First-principles data

BaSrZn4 (Imm2) by DFT (r2SCAN) -> density of states within about 0.2 eV of the Fermi level 0.560 states/eV per atom, Drude plasma energy (mean over directions) 3.182 eV, resistivity times mean free path, ρλ (mean over directions) 26.06 10⁻¹⁶ Ω m²
Ba₃Ti₂S₇ (I4/mmm), at 2 GPa by DFT (PBEsol) -> density of states within about 0.4 eV of the Fermi level 0.257 states/eV per atom
rhombohedral graphite (carbon) (R-3m), -2.4% biaxial strain in the (0001) plane by rev-vdW-DF2 -> volume 8 Å³/atom; vs measured: unstrained C (R-3m): volume 8.74 Å³/atom (diffraction)
Ba₂Sn₃O₈ (C2/m), +0.75% biaxial strain in the (001) plane by HISS -> volume 16 Å³/atom
Ta₂Nb₄Mo₃W₃ (I4/mmm) by vdW-DF2 (remark: doubtful: it includes the strain energy of another functional's geometry) -> formation energy -0.1 eV/atom
RhAlI₆ (C2) by DD-RSH-CAM -> theoretical smallest direct gap 2.949 eV
Sr₂PdAuN (P4/mmm) by hybrid DFT (HSE06) (remark: doubtful) -> theoretical band gap 0.2 eV
Mg5CdZn4Sn2 (I4/mmm), +2.4% biaxial strain in the (001) plane by r2SCAN+D3(BJ) -> density of states within about 0.4 eV of the Fermi level 0.329 states/eV per atom, energy relative to the unstrained cell 4.853 meV/atom, mean in-plane stress, positive in tension 1.943 GPa
SrLaZnIn (F-43m) by MACE-MPA-0 (machine-learned potential) -> formation energy -0.4 eV/atom
Al2BP2As (I-4m2), -1.6% biaxial strain in the (001) plane by vdW-DF -> theoretical smallest direct gap 1.059 eV
CuRh₂Pt (I-4m2) by r2SCAN+SOC -> density of states within about 0.2 eV of the Fermi level 0.840 states/eV per atom, mean Fermi velocity 3.068 10⁵ m/s
Ga₃AlAs₂Sb₂ (Pmm2) by LDA+SOC -> formation energy -0.2 eV/atom
FrNa₂AsO₄ (I-42m) by DFT (PBEsol) -> static dielectric constant 7
carbon dioxide (P4₂/mnm), at 6 GPa by HSE06+D3 (remark: without LO-TO splitting) -> highest zone-center phonon frequency 2447 cm-1; vs measured: CO2 (alpha-CO2 (cubic), Pa-3): highest zone-centre phonon 2344 cm⁻¹ (film, 65 K, infrared transmission spectroscopy)
tantalum tetratelluride (P4/mcc), -0.8% uniaxial strain along [001] by optB88-vdW -> volume 31 Å³/atom; vs measured: unstrained TaTe4 (P4cc): volume 28.89 Å³/atom (diffraction)
MnCoAl (P4/nmm) by DFT (PBEsol) -> lowest optical phonon at the zone centre (negative if imaginary) 153.6 cm⁻¹